Computed values

SevenNet-0+D3(BJ) (machine-learned potential) run on ordered Sc₀.₈Al₀.₂N (C2/m) finished: incompressibility = 230 GPa
SevenNet-0+D3(BJ) (machine-learned potential) run on SbI₃Cl₂F₆ (P-1) finished: enthalpy of formation = -1.38 eV/atom
HSE06 hybrid DFT run on Al₃BiAsSb (P3m1) finished: theoretical Eg = 0.52 eV
revTPSS run on Mg₂CaCl₆, freestanding sheet finished: E_vac − E_VBM = 8.32 eV
MACE-MPA-0 (machine-learned potential) run on diamond-cubic Ge (Fd-3m), (110) surface, 10.0 Å film, hydrogen-capped finished: excess energy per unit surface area vs. the bulk and free H₂ molecules = 0.346 J/m²
DFT (PBEsol) run on ordered Hf₀.₅Zr₀.₅S₁.₅Se₀.₅, freestanding sheet finished: theoretical maximum bandgap in the neighbourhood of the Fermi energy = 0.701 eV, theoretical energy gap between occupied and unoccupied states = 0.701 eV
rev-vdW-DF2 run on ordered W₀.₅Mo₀.₅SeTe (Cm), freestanding sheet, 1 monolayer finished: E_vac − E_VBM = 5.12 eV
PET-OMat-S (machine-learned potential) run on ZnTa₃Ga (Cmmm) finished: enthalpy of formation = -0.10 eV/atom
GLLB-SC run on ScCl3 (R-3), sheet, 1 layer finished: me* = 1.98 m0
HSE06 hybrid DFT run on Ge5SiN8 (Pm), Bi substituting for Ge (site 2 of 5), 1 in 10 (remark: doubtful: a missing or small moment may come from starting with too little spin, or none) finished: theoretical maximum bandgap in the neighbourhood of the Fermi energy = 1.553 eV, theoretical energy gap between occupied and unoccupied states = 0.000 eV, net magnetic moment of the simulation cell (spin only) = 0.000 μ_B, maximum spin magnetic moment on a single atom = 0.000 μ_B
r2SCAN meta-GGA run on BeCdSeTe (P3m1), Sb(Se), 25% Sb-doped (remark: doubtful: the cells may be in different spin or electronic states, so their differences needn't come from the stated change) finished: theoretical maximum bandgap in the neighbourhood of the Fermi energy = 1.158 eV
PBE0 run on NbMoReS₆ (Cm), freestanding sheet, 2-layer stack (remark: doubtful) finished: E_vac − E_VBM = 6.10 eV
PBE0@PBE run on (100) Si₂CN₄ surface (Aea2), thickness t = 8.3 Å finished: E_vac − E_VBM = 7.78 eV
EAM (force field) run on Nb (Im-3m) finished: mean atomic volume = 18.1 Å3/atom [lab value: volume 18.07 Å³/atom (diffraction)]
DFT (PBEsol) run on TeO₂ (tellurium dioxide), (001) slab, ~9 Å thick, outermost Te replaced by Si finished: electron affinity = 3.14 eV
PBE+D3(BJ) run on NbW3S4Se4 (P3m1), P substituting for Se (site 2 of 4), 8.33% P finished: a-axis lattice constant = 3.235 Å, unit-cell parameter c = 24.86 Å, average distance from the impurity site to the 3 nearest atoms = 2.439 Å, ΔV_atom/V_atom = -0.520 %
DFT (PBEsol) run on Ti2CN (R-3m), (11-20) surface, 8.9 Å film finished: electronic density of states near the Fermi level (within about 0.2 eV) = 0.421 states/eV per atom
DFT-LDA run on ZrO₂ (zirconium dioxide), (010) slab, ~10 Å thick, outermost O replaced by Se finished: E_vac − E_VBM = 6.72 eV
DFT (PBEsol) run on ordered K₀.₅Na₀.₅H (P4/mmm) finished: incompressibility = 18 GPa
r2SCAN meta-GGA run on (100) HInO₂ surface (Pmn2₁), thickness t = 11.7 Å finished: theoretical smallest direct gap = 2.164 eV [lab value: HInO2 (Pmn21): optical gap 3.7 eV (at an unstated temperature, by diffuse reflectance, on a powder)]
DFT-LDA run on Ge2SSe (P21/m) (remark: doubtful: it includes the strain energy of another functional's geometry) finished: enthalpy of formation = -0.23 eV/atom
DFT (PBE) run on ZnO (F-43m), (110) surface, 9.8 Å film finished: surface energy = 0.87 J/m²
DFT (PBE) run on Hf₂NbMoN₄ (P-6m2), neutral Mo(Hf), 32-atom host supercell finished: electronic density of states near the Fermi level (within about 0.4 eV) = 0.397 states/eV per atom
HSE06 hybrid DFT run on ordered In₀.₅Ga₀.₅S (P3m1), freestanding sheet, 4-layer stack (remark: doubtful) finished: E_vac − E_VBM = 6.61 eV